Computed values

Calculations on KTaO$_3$ (KTO) (space group Pm-3m, No. 221) (biaxially strained by -3.6% in the (001) plane) with r²SCAN (remark: doubtful) yield a hole mass (harmonic mean over directions) of 1.416 m_e.

With r2SCAN+rVV10, we obtain for InKS$_2$ (space group R-3m, No. 166) (remark: doubtful: it includes the strain energy of another functional's geometry) a formation energy of -1.19 eV per atom.

Calculations on rhombohedral antimony (biaxially strained by +1% in the (0001) plane) with GGA-PBE (remark: doubtful) yield a density of states within about 0.2 eV of the Fermi level of 0.054 states/eV per atom.

Calculations on rocksalt lead telluride (space group Fm-3m, No. 225) with GW (G0W0@PBE) yield a theoretical smallest direct gap of 0.938 eV. Measurements on PbTe (Fm-3m) find a smallest direct gap of 0.32 eV (rocksalt, 300 K).

With GGA-PBE, we obtain for cubic BAs (space group F-43m) a shear modulus (Hill average) of 125.1 GPa, a Young's modulus (Hill average) of 285.2 GPa, an elastic constant C11 of 266.7 GPa, an elastic constant C12 of 64.47 GPa and an elastic constant C44 of 144.3 GPa. In the lab, it shows a shear modulus of 128 GPa (zincblende, single crystal, averaged), a Young's modulus of 388 GPa (cubic, single crystal), a C11 of 285 GPa (cubic, single crystal, 298 K), a C12 of 79.5 GPa (zinc blende, single crystal, from C11 and literature bulk modulus) and a C44 of 149 GPa (zinc blende, single crystal, 300 K, picosecond ultrasonics with literature bulk modulus).

With GGA-PBEsol, we obtain for ordered Ga$_{0.5}$Al$_{0.5}$P (space group P3m1, No. 156) a bulk modulus of 86 GPa.

With GGA-PBE, we obtain for B2 MgLa (space group Pm-3m) a density of states within about 0.2 eV of the Fermi level of 1.015 states/eV per atom, a mean Fermi velocity of 3.729 10⁵ m/s, a Drude plasma energy (mean over directions) of 3.825 eV and a resistivity times mean free path, ρλ (mean over directions) of 14.33 10⁻¹⁶ Ω m².

With GGA-PBEsol, we obtain for ZnSe (zinc selenide) (+2% axial strain along [111] at fixed cross-section) a theoretical smallest direct gap of 1.118 eV. In the lab, ZnSe (F-43m) shows a band gap of 2.7 eV (p-type).

With DFT-LDA, we obtain for NaCl-type barium oxide (pressurized to 1.5 GPa) a bulk modulus of 93 GPa. In experiments on BaO (rock salt, Fm-3m) at ambient pressure, the bulk modulus is 73.97 GPa (296 K, adiabatic, Hill average of single-crystal constants, ultrasonic pulse).

Calculations on NbWCSi (space group P3m1, No. 156) with r²SCAN yield a formation energy of -0.15 eV per atom.

Calculations on TiN (titanium nitride) (pressurized to 10 GPa) with vdW-DF-cx yield a density of states within about 0.2 eV of the Fermi level of 0.391 states/eV per atom and a mean Fermi velocity of 7.501 10⁵ m/s.

With GGA-PBEsol, we obtain for ordered Sn$_{0.25}$Si$_{0.75}$ (space group P3m1, No. 156) a volume of 23.3 Å³ per atom.

Calculations on YLaS$_2$ (space group P4/mmm, No. 123) with GGA-PBEsol yield a volume of 22.5 Å³ per atom.

With PBE0@PBE, we obtain for cristobalite-type BPO4 (space group I-4) a theoretical smallest direct gap of 10.41 eV.

Calculations on LaRhGe3 (space group I4mm) with GGA-PBEsol yield a density of states within about 0.2 eV of the Fermi level of 0.330 states/eV per atom, a Drude plasma energy (mean over directions) of 3.919 eV, a Drude plasma energy (in the basal plane) of 3.905 eV, a Drude plasma energy (along c) of 3.948 eV, a resistivity times mean free path, ρλ (mean over directions) of 19.62 10⁻¹⁶ Ω m² and a resistivity times mean free path, ρλ (in the basal plane) of 20.17 10⁻¹⁶ Ω m².

Calculations on BGaP$_2$ (space group P-4m2, No. 115) with PET-OMAD-S (machine-learned potential) yield a bulk modulus of 115 GPa.